First-principles data

Formula	Symmetry	measured	Theory	Mean atomic volume [Å³ per atom]
LaPuN3	P-1	-	DFT-r2SCAN	15.0
cubic Cs4Pa3PuS12	Im-3m	-	r2SCAN+rVV10	28.9
orthorhombic CaCu2In4	Pnma	-	DFT-r2SCAN	21.0
monoclinic NaSrCuS2	P2/c	-	DFT-r2SCAN	23.5
Ag5Te4	P-1	-	DFT-r2SCAN	24.6
tetragonal La2MgMnC	P4/mmm	-	DFT-r2SCAN	23.7
wittichenite BiCu3S3	-	volume = 19.26 Å³/atom (diffraction)	DFT-r2SCAN	19.2
rhombohedral Ti2NbMo2	R-3m	-	DFT-r2SCAN	16.4